Within RPBE, cubic CsHgCl$_3$ (remark: doubtful) is found to have a longitudinal acoustic velocity (polycrystalline average) of 3.380 km/s, a polycrystalline transverse sound velocity of 1.693 km/s and a Debye temperature derived from elastic moduli of 178.4 K.
Within GFN1-xTB (tight binding), zinc-blende GaP [F-43m] is found to have a longitudinal acoustic velocity (polycrystalline average) of 5.660 km/s, a polycrystalline transverse sound velocity of 3.163 km/s and a Debye temperature derived from elastic moduli of 371.0 K. As measured, GaP (F-43m) has a longitudinal speed of sound of 6.32 km/s (298 K), a transverse speed of sound of 3.75 km/s and a Debye temperature of 444 K (from the low-temperature elastic constants, on a single crystal).
Within DFT-r2SCAN, antifluorite Mg2Ge [Fm-3m] is found to have a longitudinal acoustic velocity (polycrystalline average) of 6.282 km/s, a polycrystalline transverse sound velocity of 3.994 km/s and a Debye temperature derived from elastic moduli of 470.3 K. As measured, it has a Debye temperature of 492 K (from elastic constants measured by sound velocities at 80-300 K).
Sr$_4$SeS$_3$ [#221] was studied in DFT-PBEsol, where its longitudinal acoustic velocity (polycrystalline average) equals 4.896 km/s, its polycrystalline transverse sound velocity equals 2.888 km/s and its Debye temperature derived from elastic moduli equals 315.6 K.
InGa$_2$Al$_3$P$_6$ [#157] was studied in PET-MAD-S 1.6 (machine-learned potential), where its longitudinal acoustic velocity (polycrystalline average) equals 6.372 km/s, its polycrystalline transverse sound velocity equals 3.638 km/s and its Debye temperature derived from elastic moduli equals 434.6 K.
Mg$_2$CdHg$_3$S$_6$ [#8] was studied in DFT-PBEsol, where its longitudinal acoustic velocity (polycrystalline average) equals 3.860 km/s, its polycrystalline transverse sound velocity equals 1.740 km/s and its Debye temperature derived from elastic moduli equals 201.8 K.
Within PET-OMAD-S (machine-learned potential), cubic cadmium monosulfide [#216] is found to have a longitudinal acoustic velocity (polycrystalline average) of 4.114 km/s, a polycrystalline transverse sound velocity of 1.846 km/s and a Debye temperature derived from elastic moduli of 212.7 K. Measurements on CdS (hexagonal, point group 6mm, P63mc) find a transverse speed of sound of 1800 m/s (single crystal, shear mode). Measurements on CdS (wurtzite, P63mc) find a longitudinal speed of sound of 4.24 km/s and a Debye temperature of 220 K.
Within PET-OMAD-S (machine-learned potential), Ga$_4$Al$_2$AsN$_3$P$_2$ [#5] is found to have a longitudinal acoustic velocity (polycrystalline average) of 6.521 km/s, a polycrystalline transverse sound velocity of 3.639 km/s and a Debye temperature derived from elastic moduli of 486.3 K.